First-principles data

According to r²SCAN, Ti2W2C3 (space group C2/m) has a volume of 11.2 Å³ per atom.
At the HSE level, Al3NP2 (space group Imm2) (at 10 GPa) shows a volume of 15.2 Å³ per atom.
At the r²SCAN level, ordered Cd0.5Zn0.5Sc (space group P4/mmm) shows a volume of 20.1 Å³ per atom.
At the GGA-PBEsol level, MgLa3Y2 (space group P4/mmm) (-1.5% uniaxial strain along [110]) shows a volume of 31.8 Å³ per atom.
According to PET-OMat-S (machine-learned potential), LaSc2S3 (space group P-3m1) has a volume of 20.1 Å³ per atom.
According to SCAN, ordered In0.5Al0.5N (space group R-3m) (at 10 GPa) has a volume of 10.0 Å³ per atom.
According to GGA-PBEsol, Ga2Se2Te (space group I41md) (-3% uniaxial strain parallel to [001]) has a volume of 27.6 Å³ per atom. As measured, unstrained Ga2Se2Te (I41md) has a volume of 28.26 Å³/atom (diffraction).
According to optPBE-vdW, ZrSe3 (space group P21/m) (+1% uniaxial strain along [010]) has a volume of 25.3 Å³ per atom. Experimentally, unstrained ZrSe3 (P21/m) has a volume of 23.89 Å³/atom (diffraction).
According to r2SCAN+rVV10, Ag3TiF7 (space group R3m) (-2% uniaxial strain parallel to [11-20]) has a volume of 12.9 Å³ per atom.
At the PET-OMAD-S (machine-learned potential) level, TiSeTe (space group F-43m) shows a volume of 23.7 Å³ per atom.
At the GGA-PBEsol level, potassium lithium sulfate (KLiSO4) (space group F-43m) shows a volume of 16.1 Å³ per atom. Measurements on KLiSO4 (P63) find a volume of 14.12 Å³/atom (diffraction).
At the LDA level, strontium peroxide (SrO2) (space group Cmcm) shows a volume of 16.5 Å³ per atom. Measurements on SrO2 (I4/mmm) find a volume of 13.76 Å³/atom (diffraction).